Simulation summary

PBEsol predicts that Th$_{3}$Sc$_{8}$Cs$_{3}$Se$_{16}$ [R$\bar{3}$m, rhombohedral] has a heat of formation of -1.66 eV atom⁻¹.

r2SCAN predicts that Cu$_{3}$Ba$_{2}$Si [P6/mmm, hexagonal] has a heat of formation of -0.11 eV atom⁻¹.

r2SCAN predicts that CaHf2N3 [P-3m1] has a calculated density of 9.75 g cm⁻³, an energy relative to the most stable decomposition products of -10 meV atom⁻¹, a cohesion energy of 6.72 eV atom⁻¹ and a D(E$_{F}$) of 0.17 per eV per atom.

r²SCAN+rVV10 gives a Bi$_{2}$Mn$_{2}$Ba(001) slab [I4/mmm, tetragonal] a surface energy σ of 0.59 J/m².

r2SCAN predicts that SnCr$_{2}$O$_{6}$ [P4$_{2}$/mnm, tetragonal] has an atomic volume of 10.3 A^3/atom.

r2SCAN gives AlFe$_{3}$Zr$_{2}$ [P6$_{3}$/mmc, hexagonal] a site magnetic moment (max.) of 2.33 μB, a spontaneous magnetization of 0.00 T, a spin polarization ratio at the Fermi energy (absolute value) of 0.00 % and an energy of the lowest non-ferromagnetic order relative to the ferromagnetic state of -15 meV per magnetic atom.

GW (G₀W₀@r²SCAN) predicts that LiNd4AlO8 [Cmmm] (remark: 4f levels left out) has a calculated energy band gap of 4.49 eV.

r2SCAN predicts that barium aluminum niobate (Ba$_{2}$AlNbO$_{6}$) [P6$_{3}$mc, hexagonal] has a calculated energy band gap of 3.28 eV.

r2SCAN predicts that ZnAl [P63/mmc] has a calculated density of 5.06 g cm⁻³, an energy relative to the most stable decomposition products of 21 meV atom⁻¹, a cohesion energy of 2.51 eV atom⁻¹ and a D(E$_{F}$) of 0.31 per eV per atom.

r2SCAN predicts that X1-erbium monosilicate (remark: without LO-TO splitting) has an ω$_{max}$(Γ) of 1047 cm⁻¹.

r²SCAN+U gives LaCu3Fe4O12 [Im-3] a site magnetic moment (max.) of 3.92 μB, a spontaneous magnetization of 0.00 T and an energy of the lowest non-ferromagnetic order relative to the ferromagnetic state of -187 meV per magnetic atom. Measurements on LaCu3Fe4O12 (Im-3) find an ordered moment of 4.03 μB (for Fe, 50 K, neutron powder diffraction).

r2SCAN predicts that Pt$_{12}$Y$_{3}$K$_{2}$Rb [P$\bar{3}$m1, trigonal] has a net spin moment of 0.00 μB per atom.

r²SCAN+rVV10 gives HfBiCs$_{5}$O$_{3}$ [Cmc2$_{1}$, orthorhombic] a net spin moment of 0.00 μB per atom.

HSE06 predicts that BiTa3O9 [P21/m] has a calculated min. direct gap of 4.27 eV, a calculated band gap including spin-orbit coupling of 4.07 eV, a calculated density of 8.82 g cm⁻³ and an energy relative to the most stable decomposition products of 12 meV atom⁻¹.

r²SCAN+rVV10 gives GaAlS3 [P31c] an energy per unit area required to peel a layer from the bulk of 20.2 meV/Å² and an exfoliation energy without dispersion correction of 7.5 meV/Å².

r2SCAN gives Cr2GeC [Pmmn] a bulk modulus K of 123 GPa. When Cr2GeC (MAX 211) is measured, the bulk modulus is 182 GPa (anvil cell compression).